Formula & Space group & System & Method & Remark & Result & experimental value \\
\hline
InAl$_2$GaBAs$_5$ & Cm, monoclinic & (001) plane strained biaxially by +1% & GLLB-SC & - & calculated minimum direct band gap 1.092 eV & - \\
GaAl3N2P2 & Pm & +3% uniaxial strain along [001] & GW (G0W0@HSE06) & - & calculated minimum direct band gap 2.038 eV & - \\
InTe & P$\bar{6}$m2, hexagonal & - & HSE06+D3(BJ) & - & calculated minimum direct band gap 0.984 eV & InTe (I4/mcm): band gap 0.22 eV (polycrystal, optical absorption) \\
POFCl$_2$ & P2$_1$/c, monoclinic & under 2 GPa & evGW0@PBEsol & - & calculated minimum direct band gap 9.131 eV & - \\
Cu$_2$CdGeSe$_3$Te & Cm, monoclinic & -1% [010] uniaxial strain & HSE06 & - & calculated minimum direct band gap 0.808 eV; E(ε) − E(0) 0.534 meV atom⁻¹; axial stress under uniaxial loading (tensile positive) -0.689 GPa & - \\
InGaBP$_3$ & P3m1, trigonal & - & MN15 & - & calculated minimum direct band gap 2.535 eV & - \\
Hf$_3$SiO$_8$ & I$\bar{4}$2m, tetragonal & - & GLLB-SC & - & calculated minimum direct band gap 7.811 eV & - \\
hexagonal CdSe & - & - & r2SCAN0 & - & calculated minimum direct band gap 2.489 eV & band gap 1.74 eV (hexagonal) \\
SrO & P4$_2$/mnm, tetragonal & - & evGW0@r2SCAN & - & calculated minimum direct band gap 3.925 eV & SrO (NaCl type, Fm-3m): smallest direct gap 5.79 eV (single crystal, 2 K, direct gap at X point) \\
Cs2Cd2F4BrCl & I4mm & on the lattice of Rb2Cd2F4BrCl & PBEsol+D3(BJ) & - & calculated minimum direct band gap 2.969 eV & - \\
SiSSe & Ima2 & at 8 GPa & GW (G0W0@HSE06) & - & calculated minimum direct band gap 3.462 eV & - \\
Cs$_2$GeP$_2$ & Ibam, orthorhombic & (100) plane strained biaxially by -3.6% & PBEsol+D3 & - & calculated minimum direct band gap 1.412 eV & - \\
Sr$_2$Sn & Fm$\bar{3}$m, cubic & - & WC & - & calculated minimum direct band gap 0.432 eV & - \\
Cd6SSeTe4 & P3m1, no. 156 & - & HSE06 & - & calculated minimum direct band gap 1.076 eV & - \\
Mg$_2$Cd$_3$S$_4$Se & R3m, rhombohedral & - & N12-SX & - & calculated minimum direct band gap 2.278 eV & - \\
AgAlS$_2$ & R$\bar{3}$m, rhombohedral & - & B1WC & - & calculated minimum direct band gap 3.296 eV & AgAlS2 (I-42d): band gap 3.19 eV (the energy of the direct band-edge exciton, at 300 K, by thermoreflectance spectroscopy, on a single crystal) \\
NaBiHf2O6 & R3 & - & r2SCAN+D3(BJ)-ATM & - & calculated minimum direct band gap 3.771 eV & - \\
RbYS$_2$ & P$\bar{3}$m1, trigonal & using the RbScS$_2$ cell parameters & RS-DDH & - & calculated minimum direct band gap 3.826 eV & - \\
LiNbO3-type ZnSnO$_3$ & R3c, rhombohedral & - & B1WC & - & calculated minimum direct band gap 2.945 eV & band gap 3.4 eV \\
beta-PbO & Pbcm, orthorhombic & under biaxial strain of +1% in the (100) plane, other dimensions fixed & HSE06 & - & calculated minimum direct band gap 3.295 eV & unstrained PbO (P4/nmm): smallest direct gap 2.84 eV (300 K, optical absorption) \\
LiKSSe$_4$ & I$\bar{4}$, tetragonal & - & HSE06 & - & calculated minimum direct band gap 1.814 eV & - \\
ScZn$_2$SbO$_6$ & R3, rhombohedral & +3.6% [0001] uniaxial strain & PBEsol+U & - & calculated minimum direct band gap 2.881 eV & - \\
InAlS3 & R3m & +2.25% biaxial strain in the (0001) plane, other dimensions held & HSE06+D3(BJ) & - & calculated minimum direct band gap 2.665 eV & - \\
Ba$_2$TlIO$_6$ & R$\bar{3}$, rhombohedral & - & evGW0@PBEsol & - & calculated minimum direct band gap 4.530 eV & - \\
SrZrP$_2$O$_8$ & C2/m, monoclinic & - & HISS & - & calculated minimum direct band gap 6.860 eV & - \\
chalcopyrite ZnSnN2 & I-42d & - & PBEsol & doubtful: the gap is so narrow that the bands may be crossed or inverted & calculated minimum direct band gap 0.015 eV & - \\
AlBN$_2$ & Cm, monoclinic & (001) plane strained biaxially by -0.75% & DSH & - & calculated minimum direct band gap 5.522 eV & - \\
YSeI & Pmmn, orthorhombic & - & HSE06+D3 & - & calculated minimum direct band gap 3.179 eV & - \\
RbKPdBr$_4$ & Pmmm, orthorhombic & under 3 GPa & HSE06 & - & calculated minimum direct band gap 2.470 eV & - \\
C$_2$F$_4$ & P2$_1$/c, monoclinic & - & vdW-DF3-opt1 & - & calculated minimum direct band gap 4.810 eV & - \\
AlAsGa2InP3 & Cm, no. 8 & - & HSE06 & - & calculated minimum direct band gap 2.069 eV & - \\
two-layer pseudowollastonite (CaSiO$_3$) & - & -1.2% [001] uniaxial strain & HSE06 & - & calculated minimum direct band gap 6.626 eV & - \\